GGA-PBEsol predicts that LaPt$_{4}$Zn$_{2}$ (space group I4/mmm, No. 139) (remark: without LO-TO splitting) has a top optical phonon of 208 cm⁻¹.

GGA-PBEsol predicts that Y2VIr3 (space group R-3m) (remark: without LO-TO splitting) has a top optical phonon of 275 cm⁻¹.

GGA-PBEsol predicts that ordered In$_{0.5}$Ga$_{0.5}$BN$_{2}$ (space group Amm2, No. 38) (remark: without LO-TO splitting) has a top optical phonon of 928 cm⁻¹.

MACE-MPA-0 (machine-learned potential) gives Sc$_{2}$HfRh$_{2}$ (space group P-3m1, No. 164) (remark: without LO-TO splitting) a top optical phonon of 221 cm⁻¹.

Experiment gives LiAsF6 (R-3) a highest zone-centre phonon of 712 cm⁻¹ (powder, infrared absorption). WC predicts that LiAsF6 (space group R-3) (remark: without LO-TO splitting) has a top optical phonon of 646 cm⁻¹.

GGA-PBEsol gives Ta$_{5}$Sn (space group Cmmm, No. 65) (remark: without LO-TO splitting) a top optical phonon of 213 cm⁻¹.

HISS gives CaCd$_{2}$ZnS$_{4}$ (space group R3m, No. 160) (remark: without LO-TO splitting) a top optical phonon of 355 cm⁻¹.

HSE predicts that Hf$_{3}$Si$_{3}$N$_{8}$ (space group R-3m, No. 166) (remark: without LO-TO splitting) has a top optical phonon of 928 cm⁻¹.

HSE gives K$_{2}$VCl$_{3}$F (space group Immm, No. 71) (remark: not the ground state; without LO-TO splitting) a top optical phonon of 400 cm⁻¹.

r²SCAN predicts that Mg6Al2N (space group Fm-3m) (remark: without LO-TO splitting) has a top optical phonon of 476 cm⁻¹.

GGA-PBEsol gives TlInS (space group Cmcm, No. 63) (remark: without LO-TO splitting) a top optical phonon of 206 cm⁻¹.

r²SCAN predicts that Na$_{2}$ThAs$_{2}$ (space group P-3m1, No. 164) ((11-20) plane strained biaxially by +1.2%) (remark: without LO-TO splitting) has a top optical phonon of 194 cm⁻¹.

As measured, unstrained GeSe (gamma, hexagonal layered, P63mc) has a highest zone-centre phonon of 269 cm⁻¹ (Raman spectroscopy). DFT-LDA predicts that alpha-germanium(II) selenide (+1% uniaxial deformation along [010]) (remark: without LO-TO splitting) has a top optical phonon of 216 cm⁻¹.

r²SCAN gives PtCu$_{3}$ (space group I4/mmm, No. 139) (remark: without LO-TO splitting) a top optical phonon of 234 cm⁻¹.

PET-OMat-S (machine-learned potential) gives ordered In$_{0.8}$Ga$_{0.2}$As$_{0.6}$Sb$_{0.4}$ (space group R3m, No. 160) (external pressure of 1.5 GPa) (remark: without LO-TO splitting) a top optical phonon of 213 cm⁻¹.

GGA-PBEsol predicts that TiCuZnSn (space group Pmmm, No. 47) (remark: without LO-TO splitting) has a top optical phonon of 286 cm⁻¹.